Calculated properties

At the DFT (r2SCAN) level, LiNi7 (space group Fm-3m) shows a theoretical electronic band gap of 0.00 eV.
According to LMBJ, Ba2ScO3Cl (space group P4/nmm) has a theoretical electronic band gap of 5.03 eV.
At the DFT-PBEsol level, NaBiHf2O6 (space group R3) shows a hole eff. mass (directional harmonic avg.) of 2.541 m₀, a Hill-averaged shear modulus GH of 69.57 GPa, a VRH Young's modulus of 175.5 GPa, a single-crystal elastic constant C11 of 235.5 GPa and a single-crystal elastic constant C12 of 94.96 GPa.
According to MACE-MPA-0 (machine-learned potential), Cr3N2 (space group R-3m) (uniaxially strained by -0.8% along [1-100]) (remark: without LO-TO splitting) has a highest optical phonon frequency at Γ of 463 cm-1.
According to hybrid DFT (HSE06), rock salt HfC (space group Fm-3m) has a mean density of states in a window of roughly ±0.4 eV centred on EF of 0.085 states/eV per atom.
At the EAM (force field) level, Zr3CoAu5Al3 (space group Imm2) (remark: doubtful: it relaxed to a cell whose proportions differ from the given one's by over 8%) shows a min. optical phonon freq. at Γ (imag. as negative) of 32.46 cm-1.
According to r2SCAN+SOC, PtNiSi (space group P3m1) (uniaxially strained by +3.6% along [1-100]) has a cell volume per atom of 13.5 Å^3/atom.
At the HSE06+BSE level, Pb2TiF8 (space group C2/m) shows a binding energy of the lowest zero-momentum exciton of 1.189 eV, a first bright exciton energy EX of 3.285 eV and an index of refraction at 589 nm (excitons included) of 1.879.
According to DFT (r2SCAN), GaAl4BAs6 (space group Cm) (remark: doubtful) has an average electronic part of the relative permittivity of 9.423 and an isotropically averaged refractive index n(λ → ∞) of 3.070.
According to vdW-DF3-opt1, Sr2ScAuO6 (space group Fm-3m) has a theoretical direct gap Eg,dir of 1.598 eV.
According to WC, CuGeSbTe (space group R3m) (lattice fixed to that of CuGeAsTe) has a mean density of states in a window of roughly ±0.2 eV centred on EF of 0.187 states/eV per atom and an average band velocity magnitude at EF of 5.547 10⁵ m/s.
According to AM05, MoP2 (space group C2/m) (biaxially strained by +3% in the (001) plane) has a mean density of states in a window of roughly ±0.2 eV centred on EF of 0.331 states/eV per atom.
At the rev-vdW-DF2 level, Cr4Al (space group C2/m) shows a theoretical electronic band gap of 0.00 eV.
At the DFT (r2SCAN) level, Fr5HCl4 (space group I4/m) shows a min. optical phonon freq. at Γ (imag. as negative) of 20.94 cm-1, an average electronic part of the relative permittivity of 2.523, an isotropically averaged refractive index n(λ → ∞) of 1.589 and an optical birefringence (extraordinary minus ordinary) of 0.000.
At the hybrid DFT (HSE06) level, FeRu3Ga12 (space group Amm2) (+3.6% biaxial strain in the (001) plane, other dimensions held) shows a theoretical direct gap Eg,dir of 1.135 eV, a strain energy of 35.77 meV per atom and an average in-plane normal stress (+ tensile, − compressive) of 8.587 GPa.
At the PET-OMat-S (machine-learned potential) level, Zn2CdSe3 (space group Cmc2_1) shows a cell volume per atom of 25.5 Å^3/atom.
According to DFT-PBEsol, ordered Cs0.5Rb0.5H2As (space group Pm) has an average electronic part of the relative permittivity of 3.555 and an isotropically averaged refractive index n(λ → ∞) of 1.885.
According to DFT-PBEsol, Tl2SiCl6 (space group Fm-3m) has an E_form of -1.12 eV atom⁻¹.
At the r2SCAN-L level, Hf2CoPdGe2 (space group P3m1) shows a mean density of states in a window of roughly ±0.2 eV centred on EF of 0.495 states/eV per atom.
At the hybrid DFT (HSE06) level, Co4HfNbSi4 (space group Cmmm) shows a theoretical electronic band gap of 0.00 eV.
According to LC-ωPBE, CuSiO3 (space group Pmma) (uniaxially strained by +1.5% along [010]) (remark: not the ground state) has a theoretical electronic band gap of 9.01 eV. Measurements on unstrained CuSiO3 (dehydrated dioptase, R-3) find a band gap of 3.52 eV (powder, 300 K, UV-VIS reflectance).
At the DFT (r2SCAN) level, In5As3SO2 (space group Pmm2) (+1.6% uniaxial strain along [100]) shows a strain energy of 1.613 meV per atom and an applied uniaxial stress (σ > 0 for tension) of 1.221 GPa.
According to hybrid DFT (HSE06), Hf2Ir (space group I4/mmm) has an E_form of -0.74 eV atom⁻¹.
According to DFT-PBEsol, SrCaSi4 (space group I-4m2) has a ρλ figure of merit for c-axis transport of 31.94 10⁻¹⁶ Ω m².